Simulation summary

Compound  Space group  Functional  Volume [A^3/atom]  experiment
orthorhombic Ag2S4SnSr  I222  r2SCAN+rVV10  23.5  -
orthorhombic BiZr  Cmcm  rev-vdW-DF2  25.1  volume = 24.80 Å³/atom (293 K, diffraction)
tetragonal AsCuIn2Te2  I-4m2  HSE06  29.8  -
Rh4Si3As  Pm  r²SCAN  14.3  -
Sr3GeO  Pnma  r2SCAN+rVV10  25.5  volume = 25.73 Å³/atom (diffraction)
orthorhombic S2TeY2  Immm  r2SCAN+rVV10  29.9  -
tetragonal Al2SZr4  I-42d  r²SCAN  19.7  -
monoclinic O4RbScSn  Pm  HSE06  16.7  -
orthorhombic ErNaO6Ti2  Pmc21  r2SCAN+rVV10  10.8  -
hexagonal FeS6Ta3  P6322  r2SCAN+rVV10  17.4  -
Ti(SeO3)2  P21/c  r²SCAN  16.1  volume = 13.75 Å³/atom (diffraction)
rhombohedral Co8GaZr3  R3m  r²SCAN  13.5  -